First-principles data

Q: What does r2SCAN give for Ag1 Cu24 Mo4 Se32 Ti3 [I-42m] (remark: the magnetic order is undecided)?
A: The magnetic moment per atom is 0.00 μB per atom.

Task: estimate the r2SCAN result for CdAsP [P43212].
Answer: K$_{0}$ 55 GPa

Task: estimate the G0W0 with the Wannier-Mott model (from r²SCAN) result for In1 S1 [Pnnm] (remark: with the binding by the Wannier-Mott model).
Answer: lowest direct exciton energy (G0W0+BSE) 2.62 eV

Task: estimate the r2SCAN result for beta-Si$_{3}$N$_{4}$.
Answer: K$_{0}$ 255 GPa
When it is measured, the bulk modulus is 259 GPa (single crystal, from elastic constants measured by Brillouin scattering).

Q: What does r2SCAN give for the (103) surface of LaAgSb2 [P4/nmm]?
A: The surface energy γ is 0.77 J/m².

Q: What does r2SCAN give for Cu3ScO6 [C2/m]?
A: The E$_{f}$ is -1.30 eV atom⁻¹.

Q: What does r²SCAN+rVV10 give for Sb1 Sc3 Te2 [R-3m]?
A: The surface energy of the most stable facet and termination is 0.73 J/m² and the work function of the most stable termination of the lowest-energy surface is 3.92 eV.

Q: What does r²SCAN+rVV10 give for Ag3 In8 Sr3 [Immm]?
A: The crystal density is 7.05 g/cm³, the decomposition energy ΔE$_{d}$ (compound minus competing phases) is 14 meV per atom, the cohesive energy is 3.03 eV atom⁻¹ and the DOS at the Fermi level is 0.28 per eV per atom.

Q: What does r2SCAN give for CdI2-type ZrTe$_{2}$?
A: The K$_{0}$ is 19 GPa.

Q: What does r²SCAN, against HSE06's band edges give for a Ge$_{\mathrm{As}}$ center in As1 F6 In1 [R-3]?
A: The distance of the deepest charge transition level from the closer band edge is 1.91 eV and the dopant acceptor ionization energy E$_{A}$ − E$_{V}$ is 1.91 eV.

Task: estimate the RPBE result for Ag7 Au2 [P-31m].
Answer: RPBE-calculated oxygen adsorption energy ΔE_O* 2.172 eV, DFT-RPBE OOH adsorption energy 4.12 eV and RPBE adsorption energy difference ΔE_O − ΔE_OOH -1.95 eV

Task: estimate the RPBE result for the (0001) facet of Al1 B2 [P6/mmm] (remark: on (0001), nearest to Al).
Answer: dissociative adsorption barrier of gas-phase H$_{2}$ (RPBE) 0.417 eV and RPBE transition-state energy for H$_{2}$ dissociation 0.42 eV

Task: estimate the r2SCAN result for a Va$_{\mathrm{O}}$ (q = 0) center in C2 Ca1 O6 Rb2 [R-3m].
Answer: M$_{tot}$(with vacancy) − M$_{tot}$(pristine) 0.00 μB

Q: What does r2SCAN give for cubic TaC?
A: The shear modulus μ is 232 GPa and the elastic modulus (E) is 567 GPa.
In the lab, it shows a shear modulus of 216 GPa (room-temperature experiment of Brown et al. 1966) and a Young's modulus of 560 GPa.

Q: What does r2SCAN give for Al1 In1 Sr1 Te4 [P4/nbm]?
A: The K$_{0}$ is 24 GPa.

Task: estimate the r2SCAN result for the (2-1-12) facet of Ag1 Ba6 Pd2 [P-31m].
Answer: surface energy γ 0.38 J/m²

Q: What does r2SCAN give for Ge2 Os2 Th1 [I4/mmm]?
A: The magnetic moment per atom is 0.00 μB per atom.

Q: What does HSE06 give for In2 O5 Pb1 [Cmcm]?
A: The E$_{f}$ is -1.27 eV atom⁻¹.

Q: What does r2SCAN give for the (110) facet of Al1 Mn4 V3 [Im-3m]?
A: The surface energy γ is 2.14 J/m².

Task: estimate the the study of a defect (r²SCAN+rVV10, against HSE06's band edges) result for an Au$_{\mathrm{i}}$ center in Pb1 Sn1 Te2 [P4/mmm].
Answer: defect formation energy for a midgap Fermi level, minimized over the allowed atomic chemical potentials 0.97 eV and midgap interstitial formation energy E$_{form}$ relative to the elemental phase 0.95 eV

Q: What does r²SCAN+rVV10 give for La4 Sc1 Te5 [R-3m]?
A: The magnetic moment per atom is 0.00 μB per atom.

Q: What does r2SCAN give for Ga1 P1 Pd5 [P4/mmm]?
A: The E$_{f}$ is -0.58 eV atom⁻¹.

Task: estimate the r2SCAN result for Mg4 N4 Ti1 [Cmcm].
Answer: K$_{0}$ 138 GPa

Task: estimate the r²SCANh result for Ge16 Ni1 O48 Sr15 [Imm2].
Answer: crystal density 6.31 g/cm³ and decomposition energy ΔE$_{d}$ (compound minus competing phases) 105 meV per atom